Computed values

Ca$_{2}$CrNbO$_{6}$ in C2/m was studied in MACE-MPA-0+D3(BJ) (machine-learned potential), where its cell volume per atom equals 12 Å³/atom.

Within DFT (r2SCAN), TaAg$_{2}$Al$_{2}$Ge in I4/mmm is found to have a cell volume per atom of 17 Å³/atom.

Within rev-vdW-DF2, PtSnSe3 in P-1 (P-1 order) is found to have a cell volume per atom of 24 Å³/atom.

Experimentally, CoSe2 (Pa-3) at ambient pressure has a volume of 16.76 Å³/atom (diffraction). CoSe$_{2}$ in C2/m (under an applied pressure of 6 GPa) was studied in HISS, where its cell volume per atom equals 16 Å³/atom.

Mg2Ga2O2Se3 in P-3m1 was studied in HSE06+D3(BJ), where its cell volume per atom equals 18 Å³/atom.

Within PET-OMat-S (machine-learned potential), Nb$_{4}$W$_{5}$ in C2/m is found to have a cell volume per atom of 17 Å³/atom.

Within DFT (PBEsol), Ni$_{2}$MnFe in Pmmm (remark: doubtful) is found to have a cell volume per atom of 11 Å³/atom.

Within DFT (r2SCAN), Zr$_{3}$PdNi$_{3}$Bi$_{4}$ in Pm is found to have a cell volume per atom of 21 Å³/atom.